Formula; Symmetry; System; Method; Remark; Result; experiment
tetragonal MgSr2Al7; P-4m2; on the lattice of MgLa2Al7; DFT (r2SCAN); -; calculated band gap 0.0 eV; -
cubic Rb2SiH6; Fm-3m; -; DFT (PBEsol); without LO-TO splitting; highest zone-center phonon 1745 cm-1; highest zone-centre phonon = 1742 cm⁻¹ (powder, Raman)